According to DFT (PBE), B2 ruthenium aluminide ([001] axis strained uniaxially by +2.4%) has a cell volume per atom of 13.7 A^3/atom. In experiments on unstrained RuAl (Pm-3m), the volume is 13.39 Å³/atom (diffraction).
According to PET-MAD-S 1.6 (machine-learned potential), cadmium(II) oxide (Fm3̄m) has a cell volume per atom of 13.0 A^3/atom. Experiment gives it a volume of 12.95 Å³/atom (diffraction).
At the DFT (PBE) level, Ta₂ScLuO₈ (P2) ([001] axis strained uniaxially by +2.25%) shows a cell volume per atom of 12.5 A^3/atom.
According to PBE+D2, WZ aluminum arsenide (biaxially strained by +3% in the (0001) plane) has a cell volume per atom of 23.5 A^3/atom. As measured, unstrained AlAs (F-43m) has a volume of 22.67 Å³/atom (diffraction).
According to PBE+D3(BJ), Ga₃InTe₂Se₂ (P3m1) has an isotropic shear modulus μ (Hill approximation) of 17.11 GPa, a VRH Young's modulus of 42.57 GPa, a single-crystal elastic constant C11 of 73.14 GPa, a single-crystal elastic constant C12 of 20.53 GPa and a single-crystal elastic constant C13 of 12.46 GPa.
According to PET-OMat-S (machine-learned potential), HfSn3O8 (Pmmm) (+4.5% biaxial strain in the (010) plane) has an E(ε) − E(0) of 66.54 meV per atom and an average in-plane stress (σxx + σyy)/2 (tensile > 0) of 16.96 GPa.
According to DFT (PBEsol), NiO (R-3m) (+1% biaxial strain in the (0001) plane) has a unit cell dimension a of 2.955 angstrom, a lattice parameter c of 6.999 angstrom, a D_calc of 7.031 g/cm³, an average nearest-neighbor distance of 2.067 angstrom, a shortest center-to-vertex distance in the Ni coordination polyhedron of 2.067 angstrom and a maximum first-shell bond length around nickel of 2.067 angstrom. Experiment gives unstrained NiO (NaCl type, rhombohedrally distorted, R-3m) a = 4.18 Å. Experiment gives unstrained NiO (trigonal, R-3m) a density of 6.79 g/cm³ (296 K, X-ray density).
At the DFT (PBE) level, ZnCd3Te4 (P-43m) (-3.6% uniaxial strain along [110]) shows a frequency of the lowest Γ-point optical mode (negative values denote imaginary frequencies) of -57.65 1/cm.
At the DFT-LDA level, GeSi₇C₈ (P3m1) shows a cell volume per atom of 10.4 A^3/atom.
According to DFT (PBEsol), TaNb3N4 (Pmm2) has a cell volume per atom of 10.6 A^3/atom.
At the DFT (PBE) level, MoWSe₄ (P6̄m2) shows a theoretical minimum vertical band gap of 1.284 eV. In the lab, MoWSe4 (alloy, P63/mmc) shows a smallest direct gap of 1.56 eV (optical absorption at room temperature).
At the DFT (PBEsol) level, InGaAl2N4 (I-4) (at 7.5 GPa) shows a cell volume per atom of 11.3 A^3/atom.
At the DFT (PBE) level, AlScN₂ (P4/mmm) (biaxially strained by -1% in the (110) plane) shows an E(ε) − E(0) of 2.939 meV per atom and an average in-plane stress (σxx + σyy)/2 (tensile > 0) of -4.542 GPa.
At the rVV10 level, ReAu2Cl6 (R-3) (remark: not the ground state) shows a cell volume per atom of 23.6 A^3/atom.
At the GFN1-xTB (tight binding) level, GeSi2N4 (P21/m) shows an electron band mass of 0.98 m0.
According to DFT (r2SCAN), Ge₂BiSbTe₅ (Cm) has a shortest center-to-vertex distance in the Ge coordination polyhedron of 2.736 angstrom and a maximum first-shell bond length around germanium of 3.441 angstrom.
At the DFT (PBEsol) level, Sn₂GeSi₃Sb₈ (Pm) shows a DOS within ~0.4 eV of EF of 0.309 states/eV per atom.
According to DFT (PBE), MnCuS₂ (R3̄m) (at the lattice parameters of CuMnSe₂) has a DOS within ~0.2 eV of EF of 0.340 states/eV per atom, a Fermi-surface average of vF of 5.288 10⁵ m/s, a spin polarization near the Fermi level of 99.18 % and a highest spin magnetic moment among all atomic sites of 4.033 μB.
According to PBE+D3(BJ), Sn₃CuO₄ (P4mm) has a cell volume per atom of 16.4 A^3/atom.
According to WC, HfZrPbSrO₆ (I4̄) (remark: doubtful) has a reciprocal of the direction-averaged inverse hole effective mass of 1.849 m0.
At the PET-OMAD-S+D3(BJ) (machine-learned potential) level, Li₄NaK₃S₄ (P4̄3m) (remark: without LO-TO splitting) shows a highest phonon wavenumber at q = 0 (without LO–TO splitting) of 312 1/cm.
At the DFT (r2SCAN) level, Ni₃CoGe₂Si₂ (Pm) (biaxially strained by +4.5% in the (001) plane) shows a DOS within ~0.2 eV of EF of 0.326 states/eV per atom.
At the DFT (PBEsol) level, hcp platinum (remark: without LO-TO splitting) shows a highest phonon wavenumber at q = 0 (without LO–TO splitting) of 182 1/cm.
According to DFT (PBEsol), ZrSi₄C₃Ge₂ (P3m1) (remark: doubtful) has a DOS within ~0.2 eV of EF of 0.285 states/eV per atom.
According to DFT (PBEsol), hexagonal Mn3Ga (P63/mmc) (remark: not the ground state) has a DOS within ~0.2 eV of EF of 1.629 states/eV per atom, a spin polarization near the Fermi level of 58.02 % and a highest spin magnetic moment among all atomic sites of 1.169 μB. Experimentally, it has an ordered moment of 2.4 μB (D0_19, for Mn).
According to DFT (PBEsol), HfZrGeTiO₈ (I4̄) (remark: without LO-TO splitting) has a highest phonon wavenumber at q = 0 (without LO–TO splitting) of 767 1/cm.
At the DFT-LDA level, ZnSnS₂ (R3m) (biaxially strained by -1.2% in the (0001) plane) shows a cell volume per atom of 22.5 A^3/atom.
At the DFT (PBEsol) level, CuPbS₂ (P4/mmm) shows a cell volume per atom of 19.7 A^3/atom.
According to PET-OMat-S (machine-learned potential), AlIn₂P₂As (P3m1) has a ΔHf of -0.30 eV/atom.
According to HSE06@PBE, AlTlMg₂Cl₈ (Cmmm) (under an applied pressure of 1.5 GPa) has a theoretical band gap of 2.81 eV.
At the DFT-LDA level, hcp zirconium (biaxially strained by +3% in the (101̄0) plane) shows a DOS within ~0.2 eV of EF of 1.207 states/eV per atom and a Fermi-surface average of vF of 3.083 10⁵ m/s.
According to DFT (PBEsol), RbK₃SeTe₄ (Imm2) (biaxially strained by -1.5% in the (001) plane) has an E(ε) − E(0) of 1.883 meV per atom and an average in-plane stress (σxx + σyy)/2 (tensile > 0) of -0.492 GPa.